Simulation summary

1. RuZrSr2O6 in I4/m, biaxially strained by +2% in the (001) plane: PBEsol mean atomic volume 13 Å³ per atom
2. Zn2HgMgO4 in P3m1, +2.25% shear deformation between [0001] and [1-100]: PBEsol (remark: doubtful: the gap is so narrow that the bands may be crossed or inverted) calculated minimum direct energy gap 0.047 eV
3. Ag2CuAl in Pmm2: r2SCAN calculated bandgap 0.0 eV
4. ZrSn3C4 in P-43m, +1.5% uniaxial strain along [001], other dimensions held: HSE06@PBE calculated minimum direct energy gap 2.978 eV
5. ε-FeSi in P213, +1% biaxial strain in the (111) plane, other dimensions held: PBE (remark: doubtful: the gap is so narrow that the bands may be crossed or inverted) calculated minimum direct energy gap 0.163 eV; vs measured: unstrained FeSi (cubic FeSi (B20), P213): smallest direct gap = 0.07 eV (single crystal, 7 K, spectroscopic ellipsometry)
6. ZnSiN2 in P3m1: PET-MAD-S 1.6 (machine-learned potential) second-order elastic constant C44 82.59 GPa
7. TiSiC2 in P63mc: PBEsol a 3.222 Å, unit cell dimension c 10.29 Å, mass density 3.591 g/cm³, average distance from each atom to its closest neighbor 1.913 Å, smallest first-neighbour distance of titanium 1.967 Å, maximum first-shell bond length around titanium 2.104 Å
8. NbPbSr2O6 in P4/mmm: r²SCAN+rVV10 formation energy -2.5 eV per atom
9. Li3Ag in Fm-3m: PBEsol second-order elastic constant C44 21.64 GPa, Poisson's ratio (Voigt–Reuss–Hill average) 0.368
10. FeLa2LiO6 in R-3, biaxially strained by -2.4% in the (0001) plane: HSE06 maximum local spin moment 2.553 Bohr magnetons
11. Ga2SeS in P21/m: GW (G₀W₀@PBE) calculated minimum direct energy gap 2.349 eV
12. ordered Sb2Se1.5Te1.5 in C2/m: rev-vdW-DF2 calculated bandgap 0.0 eV; vs measured: Sb2Se1.5Te1.5 (alloy): optical gap = 0.09 eV (optical properties)
13. alpha-Ga4GeO8: PBE (remark: doubtful: it includes the strain energy of another functional's geometry) formation energy -1.7 eV per atom
14. TiSnPb2O6 in Pmm2: PET-MAD-S 1.6 (machine-learned potential) mean atomic volume 13 Å³ per atom
15. AuInSSe in I212121: MACE-MPA-0 (machine-learned potential) (remark: without LO-TO splitting) maximum zone-center phonon frequency (no LO-TO splitting) 289 cm-1
16. Nb2CS MAX phase: PBEsol formation energy -0.9 eV per atom